{"compound": "orthorhombic Ni6Au3Pd2Mn", "space_group": "Pmm2", "method": "DFT-PBEsol", "average bond length from Au to its 12 closest atoms [Å]": 2.676}
{"compound": "rhombohedral PdNi3PtZr", "space_group": "R3m", "method": "DFT-PBEsol", "density of states N(E) averaged over approximately EF ± 0.4 eV [states/eV per atom]": 1.076, "Hill-averaged shear modulus GH [GPa]": 96.59, "Hill Young's modulus EH [GPa]": 252.7, "ω_max(Γ) of the simulation cell [cm-1]": 376.7, "Poisson's ratio from the Hill-averaged bulk and shear moduli": 0.308, "vL (polycrystal) [km s⁻¹]": 5.437}
{"compound": "tetragonal Sn2Nb2ZrHf", "space_group": "I4mm", "system": "(100) facet, slab thickness = 6.0 Å", "method": "r2SCAN+SOC", "remark": "doubtful: it includes the strain energy of another functional's geometry", "surface energy per unit area [J m-2]": 2.04}
{"compound": "SrCu2B2O6", "space_group": "I4/mcm", "system": "Fe substituting for Cu, 1 in 8", "method": "DFT-PBEsol", "remark": "not the ground state", "calculated occupied-unoccupied gap [eV]": 0.000}
{"compound": "rhombohedral HgCd4Se2Te3", "space_group": "R3m", "system": "(010) facet, slab thickness = 6.7 Å", "method": "DFT-HSE06", "CBM depth below vacuum [eV]": 3.75}
{"compound": "2H-CuScO2", "space_group": "P6_3/mmc", "system": "lutetium incorporated on the scandium sublattice, 25% Lu doping", "experiment": "undoped CuScO2 (3-layer polytype, R-3m): optical gap = 3.88 eV (powder, UV-vis absorption spectra)", "method": "DD-PBE0", "calculated largest spacing between adjacent energy levels near the Fermi level [eV]": 3.949, "calculated occupied-unoccupied gap [eV]": 3.949}
{"compound": "ScPdSi", "space_group": "P31m", "system": "neutral Pd vacancy, 27-atom cell", "method": "DFT-r2SCAN", "density of states N(E) averaged over approximately EF ± 0.4 eV [states/eV per atom]": 0.504}
{"compound": "hexagonal AlPtCa", "space_group": "P-62m", "system": "(10-10) facet, slab thickness = 17.8 Å", "method": "vdW-DF-C09", "remark": "doubtful", "density of states N(E) averaged over approximately EF ± 0.2 eV [states/eV per atom]": 0.442}